1. hexagonal InSrP (space group P-6m2): DFT (PBE) lattice parameter along the a axis 4.686 Å, lattice parameter c 4.341 Å, ρ 4.694 g/cm³, mean nearest-neighbour distance 2.960 Å
2. Cu2TeSe (space group P-6m2), -1% biaxial strain in the (0001) plane: DFT (PBE) lattice parameter along the a axis 4.012 Å, lattice parameter c 5.438 Å, ρ 7.311 g/cm³, mean nearest-neighbour distance 2.641 Å, shortest Te nearest-neighbour distance 2.717 Å, longest Te–X distance (X = first-shell neighbor) 2.717 Å
3. SnSi3Ge4 (space group Cm), -0.8% biaxial strain in the (001) plane: DFT (PBE) lattice parameter along the a axis 13.24 Å, unit cell dimension b 8.026 Å, lattice parameter c 9.656 Å, ρ 4.380 g/cm³, mean nearest-neighbour distance 2.443 Å, shortest Si nearest-neighbour distance 2.392 Å
4. rutile MgF2: DFT (PBE) lattice parameter along the a axis 4.684 Å, lattice parameter c 3.084 Å, ρ 3.058 g/cm³, mean nearest-neighbour distance 2.010 Å, shortest Mg nearest-neighbour distance 2.010 Å, longest Mg–X distance (X = first-shell neighbor) 2.019 Å [experiment: a = 4.623, c = 3.052 Å (tetragonal, 298 K), density = 3.148 g/cm³ (sellaite, artificial material)]
5. alpha-quartz BeF2: DFT (PBE) lattice parameter along the a axis 4.831 Å, lattice parameter c 5.287 Å, ρ 2.192 g/cm³, mean nearest-neighbour distance 1.563 Å, minimum distance from Be to any other atom 1.563 Å [experiment: a = 4.739, c = 5.188 Å (100 K, diffraction); BeF2 (amorphous): density = 1.98 g/cm³]
6. PtPdGe2 (space group Pmn21): DFT (PBE) lattice parameter along the a axis 3.688 Å, unit cell dimension b 5.813 Å, lattice parameter c 6.234 Å, ρ 11.10 g/cm³, mean nearest-neighbour distance 2.512 Å, shortest Pd nearest-neighbour distance 2.506 Å
7. tetragonal Rh2LaAs2 (space group P4/nmm): DFT (r2SCAN) lattice parameter along the a axis 4.326 Å, lattice parameter c 9.936 Å, ρ 8.834 g/cm³, mean nearest-neighbour distance 2.636 Å, shortest As nearest-neighbour distance 2.454 Å, longest As–X distance (X = first-shell neighbor) 2.551 Å [experiment: a = 4.315, c = 9.862 Å (tetragonal)]
8. orthorhombic Al2YLaO6 (space group Imm2), -3% uniaxial strain along [001]: DFT (PBEsol) lattice parameter along the a axis 5.307 Å, unit cell dimension b 7.557 Å, lattice parameter c 5.151 Å, ρ 6.073 g/cm³, mean nearest-neighbour distance 1.963 Å, shortest Al nearest-neighbour distance 1.871 Å